Within PBE, Ba4Ni5P5 in Cmcm, #63 is found to have a unit cell dimension a of 3.988 Å, a cell length b of 30.77 Å and a c of 9.174 Å. NbMoS2Se2 in P3m1, #156 was studied in PBE+D3(BJ), where its atomic volume equals 19.2 Å3/atom. NbV3O8 in Cm was studied in r²SCAN, where its formation enthalpy equals -2.71 eV atom⁻¹. VW2N3 in P-6m2 was studied in PBEsol, where its calculated band gap equals 0.00 eV. Ru2Co2Ni in R3m, #160 (keeping the Fe2Co2Ni lattice) was studied in LDA, where its density of states N(E) averaged over approximately E_F ± 0.2 eV equals 1.260 states/eV per atom, its spin polarization ratio near the Fermi energy equals -18.71 % and its maximum site-projected spin moment equals 1.429 μ_B. chromium monophosphide in P6_3/mmc, #194 was studied in PET-OMat-S (machine-learned potential), where its atomic volume equals 12.3 Å3/atom. Experiment gives CrP (Pnma) a volume of 12.47 Å³/atom (diffraction). beta-NaS in P63/mmc was studied in r²SCAN, where its calculated E_g (direct) equals 1.550 eV. Within PBEsol, ScHg3C in Pm-3m, #221 is found to have a density of states N(E) averaged over approximately E_F ± 0.2 eV of 0.514 states/eV per atom, a Hill-averaged shear modulus G_H of 18.05 GPa, a VRH Young's modulus of 50.58 GPa, an elastic stiffness c12 of 61.90 GPa and an elastic stiffness c44 of 11.10 GPa. Within PBEsol, ordered Ge0.5Si0.5O2 in P2_1/c, #14 (+0.75% uniaxial deformation along [001]) is found to have a hole effective mass (harmonic mean over directions) of 1.273 m0, a strain energy of 0.428 meV per atom and a uniaxial stress (+ tensile, − compressive) of 2.396 GPa. C15 ZrMo2 was studied in LDA, where its density of states N(E) averaged over approximately E_F ± 0.2 eV equals 0.562 states/eV per atom. Within PBE+U, CsPdCoF5 in Imma, #74 is found to have an atomic volume of 17.3 Å3/atom. A sheet of GeSb2Se4 was studied in rev-vdW-DF2 (remark: doubtful), where its VBM depth below vacuum equals 5.97 eV. BaPbRu2O6 in P4_2/mcm, #132 was studied in LAK, where its magnetic moment equals 0.41 μB per atom. ZrW2Mo in P2/m, #10 was studied in PBE, where its shortest Zr–neighbor distance in the first coordination shell equals 2.780 Å and its first-shell Zr bond distance (max.) equals 2.841 Å. MgZnO2 in P-4m2 was studied in r²SCAN, where its min. optical phonon freq. at Γ (imag. as negative) equals 187.9 1/cm and its mean high-frequency relative permittivity equals 3.443. Within PBEsol, HfSnGe4Si2O16 in C2/m, #12 (strained +1.5% in shear between [001] and [010]) is found to have a calculated E_g (direct) of 2.130 eV. Within PBE+U, Li2Ni3O3F2 in I4/mmm, #139 is found to have a magnetic moment of 0.00 μB per atom. Mn2Ni4MgSi in R-3m was studied in PBEsol, where its density of states N(E) averaged over approximately E_F ± 0.2 eV equals 0.639 states/eV per atom, its spin polarization ratio near the Fermi energy equals -23.14 % and its maximum site-projected spin moment equals 3.192 μ_B. Within PBEsol, a sheet of TaMoS4 (+0.8% biaxial strain in its plane) is found to have a work function φ of 6.02 eV. Within PBEsol, Mg2Ti3O8 in P6_3mc, #186 (-1.5% uniaxial deformation along [0001]) is found to have a strain energy of 1.168 meV per atom and a uniaxial stress (+ tensile, − compressive) of -2.196 GPa. Within PBE, NaLaHfZrO6 in F-43m, #216 (keeping the NaLaHfTiO6 lattice) (remark: doubtful) is found to have a m_e* of 2.17 m0. Hf5C2N3 in R-3m, #166 ((0001) plane strained biaxially by -3%) was studied in SevenNet-l3i5 (machine-learned potential), where its atomic volume equals 11.6 Å3/atom. ordered In1.5Ga0.5O3 in R3, #146 ((0001) plane strained biaxially by -2%) was studied in HSE06@PBE, where its calculated E_g (direct) equals 3.088 eV. Within r²SCAN, LaNi2GaSi in I4mm, #107 is found to have a calculated band gap of 0.00 eV.